Simulation summary

At the PBE+D3 level, InAl3P4 [P-43m] (+1% biaxial strain parallel to (001), zero out-of-plane strain) shows a lowest zone-center optical phonon frequency (negative if imaginary) of 100.1 cm⁻¹.
At the PBE+D3(BJ) level, Cd2STe [P3m1] shows a lowest zone-center optical phonon frequency (negative if imaginary) of 27.30 cm⁻¹.
At the PET-OMat-S (machine-learned potential) level, Sn3Au3Si [Cm] shows a lowest zone-center optical phonon frequency (negative if imaginary) of 33.08 cm⁻¹.
According to PET-OMat-S (machine-learned potential), Co4GeSi3 [Pm] has a lowest zone-center optical phonon frequency (negative if imaginary) of 146.3 cm⁻¹.
At the PET-OMat-S (machine-learned potential) level, Hf2CaBaO6 [P4/mmm] shows a lowest zone-center optical phonon frequency (negative if imaginary) of -133.1 cm⁻¹.
According to PET-OMAD-S (machine-learned potential), Al6GaBP8 [P-42m] has a lowest zone-center optical phonon frequency (negative if imaginary) of 96.53 cm⁻¹.
According to WC, luzonite-type Ga3AlAs4 has a lowest zone-center optical phonon frequency (negative if imaginary) of 69.70 cm⁻¹.
According to MACE-MPA-0 (machine-learned potential), LaAlPAs [P3m1] (on the lattice of InAlPAs) has a lowest zone-center optical phonon frequency (negative if imaginary) of -58.81 cm⁻¹.
According to DFT (LDA), rock-salt LiCl [Fm-3m] (+3% biaxial strain in the (111) plane) has a lowest zone-center optical phonon frequency (negative if imaginary) of 198.6 cm⁻¹, a direction-averaged optical dielectric constant of 3.129, a static refractive index n(0) averaged over directions of 1.769 and an extraordinary minus ordinary refractive index of -0.003. As measured, unstrained LiCl (Fm-3m) has an electronic permittivity of 2.79 (low temperature) and a refractive index of 1.662 (at 589.3 nm, immersion method).
At the DFT-PBEsol level, VN [P6_3/mmc] (-1% (0001) biaxial strain) shows a lowest zone-center optical phonon frequency (negative if imaginary) of 298.6 cm⁻¹.
At the DFT-PBEsol level, Ni2In-type Rb2S shows a lowest zone-center optical phonon frequency (negative if imaginary) of 26.00 cm⁻¹, a direction-averaged optical dielectric constant of 3.932, a static refractive index n(0) averaged over directions of 1.983 and an extraordinary minus ordinary refractive index of -0.051.
According to DFT-PBEsol, KErH2 [P-3m1] has a lowest zone-center optical phonon frequency (negative if imaginary) of -42.03 cm⁻¹.
At the DFT-r2SCAN level, ScPS4 [I-4] (remark: doubtful: it relaxed to a cell whose proportions differ from the given one's by over 8%) shows a lowest zone-center optical phonon frequency (negative if imaginary) of 83.02 cm⁻¹.
According to PBE+D3(BJ), melonite (NiTe2) (uniaxial [0001] strain of -2%) has a lowest zone-center optical phonon frequency (negative if imaginary) of 85.88 cm⁻¹.
According to rVV10, BiSnSbTe4 [R3m] has a lowest zone-center optical phonon frequency (negative if imaginary) of 30.19 cm⁻¹.
At the GFN1-xTB (tight binding) level, Al4SbAs3 [P-43m] (+0.75% biaxial strain in the (001) plane) shows a lowest zone-center optical phonon frequency (negative if imaginary) of 13.14 cm⁻¹.